{"compound": "Zr2PtNiSi4", "space_group": "Pm", "system": "-2% biaxial strain in the (001) plane", "method": "LDA", "density of electronic states g(E) within roughly 0.2 eV on either side of the Fermi level [states/eV per atom]": 0.269}
{"compound": "double perovskite Ba₂CaIrO₆", "system": "uniaxial strain ε = +2.4% along [001]", "method": "GGA-PBE", "remark": "not the ground state; doubtful", "density of electronic states g(E) within roughly 0.2 eV on either side of the Fermi level [states/eV per atom]": 0.173, "spin polarization near EF [%]": 23.02, "largest local spin magnetic moment μ_spin [μ_B]": 1.124, "E_strained − E_unstrained [meV per atom]": 4.457}
{"compound": "YPt2InP", "space_group": "P4/nmm", "method": "LDA", "density of electronic states g(E) within roughly 0.2 eV on either side of the Fermi level [states/eV per atom]": 0.657}
{"compound": "TaTe2", "system": "sheet", "method": "GGA-PBE", "remark": "doubtful", "density of electronic states g(E) within roughly 0.2 eV on either side of the Fermi level [states/eV per atom]": 0.693}
{"compound": "AlSb", "space_group": "Pmmn", "system": "+1.6% biaxial strain in (100), no Poisson relaxation", "method": "r²SCAN", "remark": "doubtful", "density of electronic states g(E) within roughly 0.2 eV on either side of the Fermi level [states/eV per atom]": 0.529, "average Fermi velocity [10⁵ m/s]": 7.174, "E_strained − E_unstrained [meV per atom]": 5.312, "direction-averaged in-plane stress σip (positive for tension) [GPa]": 2.217}
{"compound": "B2 ZrRu", "space_group": "Pm-3m", "method": "WC", "density of electronic states g(E) within roughly 0.2 eV on either side of the Fermi level [states/eV per atom]": 0.316}
{"compound": "Nb2CGe", "space_group": "R-3m", "system": "on the lattice of Nb2CSi", "method": "r²SCAN", "density of electronic states g(E) within roughly 0.2 eV on either side of the Fermi level [states/eV per atom]": 0.527, "average Fermi velocity [10⁵ m/s]": 5.026}
{"compound": "NiFe", "space_group": "Pmmn", "system": "+1% biaxial strain parallel to (001)", "measured": "unstrained NiFe (alloy, Fm-3m): ordered moment = 2.6 μB (for Fe, neutron diffuse scattering)", "method": "LDA", "density of electronic states g(E) within roughly 0.2 eV on either side of the Fermi level [states/eV per atom]": 0.940, "average Fermi velocity [10⁵ m/s]": 2.719, "spin polarization near EF [%]": -50.23, "largest local spin magnetic moment μ_spin [μ_B]": 2.507}
{"compound": "hexagonal ErSi₂", "system": "-3% biaxial strain in (0001), no Poisson relaxation", "method": "GGA-PBEsol", "remark": "doubtful", "density of electronic states g(E) within roughly 0.2 eV on either side of the Fermi level [states/eV per atom]": 3.236, "average Fermi velocity [10⁵ m/s]": 0.560, "spin polarization near EF [%]": -92.01, "E_strained − E_unstrained [meV per atom]": 23.41}
{"compound": "CuNiAl3", "space_group": "P3m1", "system": "on the lattice of PtNiAl3", "method": "GGA-PBE", "density of electronic states g(E) within roughly 0.2 eV on either side of the Fermi level [states/eV per atom]": 0.209, "direction-averaged ωp [eV]": 5.562, "in-plane Drude plasma frequency [eV]": 5.898, "c-axis unscreened plasma energy [eV]": 4.821, "orientation-averaged ρλ product [10⁻¹⁶ Ω m²]": 14.85, "in-plane ρ0 × λ (⊥ c) [10⁻¹⁶ Ω m²]": 13.34}
{"compound": "Ti₂SiGe", "space_group": "Pmmm", "method": "SCAN", "density of electronic states g(E) within roughly 0.2 eV on either side of the Fermi level [states/eV per atom]": 0.536}
{"compound": "rock salt HfC", "method": "GGA-PBE", "density of electronic states g(E) within roughly 0.2 eV on either side of the Fermi level [states/eV per atom]": 0.136}
{"compound": "Hf₃Se₄Te₂", "space_group": "P3m1", "method": "rVV10", "density of electronic states g(E) within roughly 0.2 eV on either side of the Fermi level [states/eV per atom]": 0.159}
{"compound": "Ca₂AuAgSb₄", "space_group": "P4̄m2", "system": "cell parameters taken from La₂AuAgSb₄", "method": "r²SCAN", "density of electronic states g(E) within roughly 0.2 eV on either side of the Fermi level [states/eV per atom]": 0.557}
{"compound": "NbMn2Al", "space_group": "Fm-3m", "system": "on the lattice of NbRu2Al", "method": "AM05", "density of electronic states g(E) within roughly 0.2 eV on either side of the Fermi level [states/eV per atom]": 0.865, "average Fermi velocity [10⁵ m/s]": 2.056, "spin polarization near EF [%]": -93.19, "largest local spin magnetic moment μ_spin [μ_B]": 1.221}
{"compound": "Cu₃Mn", "space_group": "Pmmm", "system": "cell parameters taken from Cu₃Zn", "method": "GGA-PBEsol", "density of electronic states g(E) within roughly 0.2 eV on either side of the Fermi level [states/eV per atom]": 0.565, "average Fermi velocity [10⁵ m/s]": 4.570, "spin polarization near EF [%]": -47.24, "largest local spin magnetic moment μ_spin [μ_B]": 3.225}